First-principles data

DFT-HSE06 predicts that cubic BaTa$_{2}$O$_{6}$ (Fm-3m, no. 225) has a ΔE$_{f}$ of -3.04 eV atom⁻¹.
r2SCAN+D4 gives rhombohedral Ra$_{2}$Hg (R-3m, no. 166) (no spin) a ΔE$_{f}$ of -0.25 eV atom⁻¹.
r2SCAN+rVV10 gives CeNi3 (R-3m) a ΔE$_{f}$ of -0.32 eV atom⁻¹.
r2SCAN+rVV10 gives hexagonal NaMoAs$_{2}$ (P-6m2, no. 187) a ΔE$_{f}$ of -0.33 eV atom⁻¹.
DFT-r2SCAN predicts that Ti2W2N3 (I4/mmm) has a ΔE$_{f}$ of -1.09 eV atom⁻¹.
DFT-r2SCAN predicts that tetragonal In$_{2}$GaAlP$_{4}$ (P-42c, no. 112) has a ΔE$_{f}$ of -0.49 eV atom⁻¹.
DFT-HSE06 gives eringaite (Ca$_{3}$Sc$_{2}$Si$_{3}$O$_{12}$) a ΔE$_{f}$ of -3.31 eV atom⁻¹.
DFT-r2SCAN predicts that trigonal Cs$_{2}$Pd$_{6}$B$_{3}$ (P-3, no. 147) has a ΔE$_{f}$ of -0.06 eV atom⁻¹.
DFT-r2SCAN predicts that rhombohedral Ti$_{7}$C$_{6}$ (R-3m, no. 166) has a ΔE$_{f}$ of -0.93 eV atom⁻¹.
DFT-r2SCAN predicts that tetragonal Pr$_{8}$BiV$_{4}$O$_{20}$(AsO$_{4}$)$_{3}$ (I-42m, no. 121) has a ΔE$_{f}$ of -2.83 eV atom⁻¹.
DFT-r2SCAN predicts that hexagonal W$_{2}$N (P6$_{3}$/mmc, no. 194) has a ΔE$_{f}$ of -0.23 eV atom⁻¹. Experiment gives W2N (Fm-3m) a formation enthalpy of -17 kcal/mol (298 K).
DFT-r2SCAN predicts that orthorhombic Ge$_{9}$Sb$_{2}$ (Pmma, no. 51) has a ΔE$_{f}$ of 0.04 eV atom⁻¹.
r2SCAN+rVV10 gives tetragonal CuHg$_{2}$GaTe$_{4}$ (I-42m, no. 121) a ΔE$_{f}$ of -0.23 eV atom⁻¹.
DFT-r2SCAN predicts that monoclinic Gd$_{2}$GaHf$_{3}$N$_{3}$ (C2/m, no. 12) has a ΔE$_{f}$ of -1.44 eV atom⁻¹.
r2SCAN+rVV10 gives rhombohedral K$_{3}$TeI (R3c, no. 161) a ΔE$_{f}$ of -1.30 eV atom⁻¹.
DFT-r2SCAN predicts that MnCu2P2 (P-3m1) has a ΔE$_{f}$ of -0.23 eV atom⁻¹.
DFT-r2SCAN gives Cu3Cd2In3Si4S16 (P-4) a ΔE$_{f}$ of -0.72 eV atom⁻¹.
DFT-r2SCAN predicts that Hf2Te (I4/mmm) has a ΔE$_{f}$ of -0.38 eV atom⁻¹.
DFT-r2SCAN gives scheelite-type BaMoO4 (I41/a) a ΔE$_{f}$ of -2.76 eV atom⁻¹. Experiment gives BaMoO4 (I41/a) a formation enthalpy of -1548 kJ/mol (scheelite, tetragonal, powder, 298.15 K, solution calorimetry).
DFT-r2SCAN gives tetragonal Y$_{4}$Pa$_{3}$As$_{7}$ (I4/mmm, no. 139) a ΔE$_{f}$ of -1.55 eV atom⁻¹.
DFT-PBEsol predicts that tetragonal Ti$_{2}$Ga$_{5}$Ge (P-4m2, no. 115) has a ΔE$_{f}$ of -0.42 eV atom⁻¹.
DFT-r2SCAN gives cubic La$_{3}$BiO$_{6}$ (Ia-3, no. 206) a ΔE$_{f}$ of -3.06 eV atom⁻¹.
DFT-HSE06 predicts that tetragonal Ag$_{2}$BeGeS$_{4}$ (I-4, no. 82) has a ΔE$_{f}$ of -0.54 eV atom⁻¹.
DFT-r2SCAN gives tetragonal Rh$_{2}$Pt$_{6}$P$_{3}$ (I4$_{1}$md, no. 109) a ΔE$_{f}$ of -0.47 eV atom⁻¹.
DFT-r2SCAN gives tetragonal Co$_{3}$NiPt$_{5}$ (I4mm, no. 107) a ΔE$_{f}$ of -0.14 eV atom⁻¹.
DFT-HSE06 gives Mn5Sc2O8 (Cmmm) a ΔE$_{f}$ of -2.44 eV atom⁻¹.
DFT-r2SCAN gives orthorhombic Cr$_{5}$Si (Cmmm, no. 65) a ΔE$_{f}$ of -0.06 eV atom⁻¹.
DFT-r2SCAN predicts that monoclinic Hf$_{2}$ZrNi$_{2}$ (C2/m, no. 12) has a ΔE$_{f}$ of -0.36 eV atom⁻¹.
DFT-r2SCAN predicts that cubic Co$_{2}$AlSi$_{3}$ (Pn-3m, no. 224) has a ΔE$_{f}$ of -0.37 eV atom⁻¹.
DFT-r2SCAN gives Ca3Al2Te2O12 (I41/acd) a ΔE$_{f}$ of -2.47 eV atom⁻¹.
r2SCAN+D4 predicts that HAsO3 (C2/c) has a ΔE$_{f}$ of -1.18 eV atom⁻¹.
DFT-HSE06 predicts that monoclinic Lu$_{2}$MgAl$_{4}$HfO$_{12}$ (Pm, no. 6) has a ΔE$_{f}$ of -3.30 eV atom⁻¹.